formula; symmetry; case; functional; remark; result; experimental value
CrAu6In; P4/mmm; spins alternating (100) planes; DFT-PBEsol; -; "density of states within about 0.4 eV of the Fermi level 0.444 states/eV per atom; largest spin moment on one atom 3.603 μB; energy relative to the ferromagnetic start 17.73 meV per Cr atom"; -
monoclinic PNO2F6; C2/m, No. 12; biaxially strained by +2% in the (001) plane; DFT-r2SCAN; -; computed smallest direct gap 3.929 eV; -
NbHfPt2Se8; C2/m; -; rev-vdW-DF2; -; density of states within about 0.4 eV of the Fermi level 0.298 states/eV per atom; -
cubic CdMg7Si4; P-43m, No. 215; +2.25% [110]/[001] shear strain; PET-OMat-S (machine-learned potential); -; "energy relative to the unstrained cell 1.389 meV/atom; shear stress 0.903 GPa"; -
TiSe2; P63/mmc; -; rev-vdW-DF2; -; density of states within about 0.2 eV of the Fermi level 0.408 states/eV per atom; -
cubic methane; I-43m, No. 217; -; HSE06+D3; -; mean electron effective mass 0.65 m_e; -
RuAgF6; P-31c; at 10 GPa; DFT-PBEsol; -; largest spin moment on one atom 1.554 μB; -
HfTiP; P-62m; -; DFT-r2SCAN; doubtful: two programs disagree under PBEsol; extinction coefficient at 589 nm 3.927; -
trigonal praseodymium oxysulphide; P-3m1, No. 164; +1.5% (11-20) biaxial strain, out-of-plane dimension fixed; DFT-PBEsol; -; "mean distance to the nearest neighbour 2.457 Å; shortest distance from Pr to its first shell of neighbours 2.333 Å; longest distance from Pr to its first shell of neighbours 2.359 Å"; -
monoclinic WCaAs3; C2/m, No. 12; at the lattice parameters of BaWAs3; DFT-r2SCAN; -; "mean distance to the nearest neighbour 2.566 Å; mean distance from the Ca site to its 13 nearest neighbours 3.534 Å"; -
tetragonal Pt5Mo3; P4/mmm, No. 123; -; DFT-HSE06; -; volume 15.0 Å³/atom; -
tetragonal In2CdGeSb4; I-42m, No. 121; -; MACE-MPA-0 (machine-learned potential); -; bulk modulus 42 GPa; -
trigonal AlGa3N4; P3m1, No. 156; -1.6% axial strain in the [0001] direction; DFT-r2SCAN; -; mean transverse strain 0.326 %; -
trigonal Zn2Rh3Sb; P-3m1, No. 164; -; PET-MAD-S 1.6 (machine-learned potential); -; formation energy -0.48 eV/atom; -
trigonal Bi2Pb7; P-31m, No. 162; biaxially strained by -1.6% in the (0001) plane; r2SCAN+SOC; -; volume 31.2 Å³/atom; -
kotulskite (palladium monotelluride); P6_3/mmc, No. 194; +2.25% [0001]/[1-100] shear strain; DFT-r2SCAN; -; "density of states within about 0.2 eV of the Fermi level 0.502 states/eV per atom; mean Fermi velocity 5.903 10⁵ m/s; energy relative to the unstrained cell 0.572 meV/atom; shear stress 0.368 GPa"; -
cubic PSN; Fm-3m, No. 225; -; DFT (LDA); -; hole mass (harmonic mean over directions) 0.425 m_e; -
TaFe2Al; P4/mmm; -; DFT-r2SCAN; -; formation energy -0.17 eV/atom; -
tetragonal SnMnNa2Se4; I-4, No. 82; +2.4% axial strain in the [001] direction; TASK; -; net magnetic moment 0.00 μB/atom; -
tetragonal GeBi2Te4; I-4m2, No. 119; -; DFT-PBEsol; -; formation energy -0.05 eV/atom; GeBi2Te4 (R-3m): formation enthalpy -114 kJ/mol
Tl2CdZnF6; Fm-3m; -; DFT-r2SCAN; doubtful; hole mass (harmonic mean over directions) 1.506 m_e; -
1T-tin(IV) selenide; -; -; SG4; -; computed band gap 0.58 eV; band gap 0.97 eV (trigonal, indirect)
hexagonal CuCaPH; P6_3mc, No. 186; -; DFT-PBEsol; -; volume 15.2 Å³/atom; -
monoclinic IrCuBr6; C2/m, No. 12; -; r2SCAN+D3(BJ); -; "density of states within about 0.2 eV of the Fermi level 0.864 states/eV per atom; largest spin moment on one atom 0.000 μB"; -
tetragonal W3VNb2; P4/mmm, No. 123; -; r2SCAN+SOC; -; volume 16.0 Å³/atom; -
triclinic Sn2Au4Ba2SeS5Te2; P1, No. 1; -; vdW-DF; doubtful; mean electron effective mass 0.59 m_e; -
trigonal MnNaCs2H6; P-3m1, No. 164; biaxially strained by -1.5% in the (0001) plane; B1WC; -; net magnetic moment 0.20 μB/atom; -
orthorhombic Cu2BaGeS4; I222, No. 23; -; DFT-r2SCAN; -; volume 23.0 Å³/atom; Cu2BaGeS4 (P31): volume 21.65 Å³/atom (diffraction)
Y3CuO; P4/mbm; -; MACE-MPA-0 (machine-learned potential); -; "elastic constant C44 47.06 GPa; Poisson's ratio (Hill average) 0.255; longitudinal speed of sound in a polycrystal 4.899 km/s; transverse speed of sound in a polycrystal 2.808 km/s; elastic Debye temperature 340.3 K"; -
orthorhombic Cd4HgS3Se2; Imm2, No. 44; at the lattice parameters of HgZn4S3Se2; DFT-r2SCAN; -; hole mass (harmonic mean over directions) 0.271 m_e; -
rhombohedral InSc2S; R-3m, No. 166; -; DFT-PBEsol; -; "elastic constant C13 61.89 GPa; elastic constant C33 137.2 GPa; elastic constant C44 57.55 GPa; Poisson's ratio (Hill average) 0.266; longitudinal speed of sound in a polycrystal 5.414 km/s; transverse speed of sound in a polycrystal 3.055 km/s"; -
VW8; I4/mmm; +5.4% shear strain between [100] and [001]; DFT-r2SCAN; -; computed band gap 0.00 eV; -